When Al1 In3 P4 (space group R3m, No. 160) (on the lattice of In3AlAs4) is calculated with GW (G0W0@r2SCAN), the calculated minimum direct band gap is 1.177 eV. Experimentally, Al1 In3 P4 (alloy, P63mc) has a band gap of 2.05 eV (nanostructure, 300 K, cathodoluminescence).

When Pb6 S1 Se4 Te1 (space group P3m1, No. 156) is calculated with TPSSh, the calculated minimum direct band gap is 0.731 eV.

When Li1 Na2 Sb1 (space group F-43m, No. 216) is calculated with HSE06 hybrid DFT, the calculated minimum direct band gap is 1.613 eV.

When Ni3 O6 Pt1 (space group R3, No. 146) (+1% biaxial strain in the (0001) plane) is calculated with GGA-PBEsol (remark: doubtful: the gap is so narrow that the bands may be crossed or inverted), the calculated minimum direct band gap is 0.309 eV.